First-principles data

[PET-OMat-S (machine-learned potential)] trigonal WNbAl10 in P312, no. 149: volume = 15.8 Å³ per atom
[LDA] tetragonal Cu3PS4 in I-42m, no. 121: volume = 16.4 Å³ per atom; vs observed: Cu3PS4 (Pmn21): volume 17.52 Å³/atom (diffraction)
[MACE-MPA-0 (machine-learned potential)] Nb2Ir3 in Immm: volume = 15.9 Å³ per atom
[r²SCAN] monoclinic CdAlGeN3 in P21, no. 4: volume = 12.1 Å³ per atom
[HSE] tetragonal FeRh4 in I4/m, no. 87 (remark: not the ground state): volume = 13.5 Å³ per atom
[GGA-PBEsol] tetragonal BaAuNiAs2 in I-4m2, no. 119: volume = 20.8 Å³ per atom
[r2SCAN+SOC] trigonal NbTi5C6 in P-3m1, no. 164, +3% uniaxial strain parallel to [0001]: volume = 10.5 Å³ per atom
[r2SCAN+D3(BJ)-ATM] hexagonal ScSeCl in P63mc, no. 186: volume = 25.0 Å³ per atom
[PET-OMat-S (machine-learned potential)] Sc2Ni5RhB4 in Cmmm: volume = 10.9 Å³ per atom
[WC] rhombohedral SrLa2SnO6 in R-3, no. 148, -3% uniaxial strain parallel to [11-20]: volume = 15.5 Å³ per atom
[r²SCAN] HfTaTi4 in C2/m: volume = 18.1 Å³ per atom
[HSE] orthorhombic Nb5Pb in Cmmm, no. 65: volume = 18.6 Å³ per atom
[r²SCAN] trigonal ZrNbVN3 in P-3m1, no. 164: volume = 10.4 Å³ per atom
[OFR2] rhombohedral Sc2GeSe in R-3m, no. 166: volume = 20.4 Å³ per atom
[rigid-ion Morse (force field)] Zr3TiO8 in P-43m, -0.8% biaxial strain in the (001) plane: volume = 10.9 Å³ per atom
[optPBE-vdW] monoclinic ordered Zn0.4Cd0.6Se0.2S0.8 in Cm, no. 8: volume = 24.5 Å³ per atom
[r²SCAN] monoclinic Au2CdSnSeTe3 in Cm, no. 8: volume = 31.8 Å³ per atom
[SevenNet-l3i5 (machine-learned potential)] Cu2ZnSiS4 in Pmn21, at 5 GPa: volume = 17.3 Å³ per atom; vs observed: Cu2ZnSiS4 (Pmn21) at ambient pressure: volume 18.26 Å³/atom (296 K, diffraction)
[HSE06+D3] tetragonal HgF in I4/mmm, no. 139: volume = 19.2 Å³ per atom; vs observed: volume 18.25 Å³/atom (diffraction)
[BEEF-vdW] tetragonal LaPdAgGa2 in I-4m2, no. 119: volume = 21.2 Å³ per atom
[r2SCAN+SOC] orthorhombic AgAuIn2Bi2 in F222, no. 22: volume = 25.2 Å³ per atom
[WC] SrS2 in Immm: volume = 25.9 Å³ per atom
[HSE] rhombohedral Hf2In2N in R-3m, no. 166, under 4 GPa: volume = 18.1 Å³ per atom
[PET-MAD-S 1.6 (machine-learned potential)] monoclinic MgV2O6 in C2/m, no. 12, under 8 GPa: volume = 10.3 Å³ per atom; vs observed: MgV2O6 (C2/m) at ambient pressure: volume 11.28 Å³/atom (diffraction)
[PET-OMat-S (machine-learned potential)] ZrGe2C3 in Imm2: volume = 13.7 Å³ per atom
[HSE06+D3(BJ)] monoclinic Sn2TeSe5S in Cm, no. 8: volume = 24.7 Å³ per atom
[r²SCAN] YSc2InN4 in Cmmm, +1% biaxial strain in the (001) plane: volume = 12.8 Å³ per atom
[GGA-PBEsol] triclinic InGa2P2As in P1, no. 1: volume = 22.6 Å³ per atom
[HSE] TiNb2 in P63/mmc: volume = 17.8 Å³ per atom
[r²SCAN] tetragonal LaLuP2 in P4/mmm, no. 123: volume = 24.7 Å³ per atom
[HSE] NaCl-type CdSe, under 0.5 GPa: volume = 22.8 Å³ per atom; vs observed: CdSe (P63mc) at ambient pressure: volume 28.05 Å³/atom (diffraction)
[MS0] tetragonal Ga4SnSb2Te in I-42m, no. 121, under 2 GPa: volume = 28.1 Å³ per atom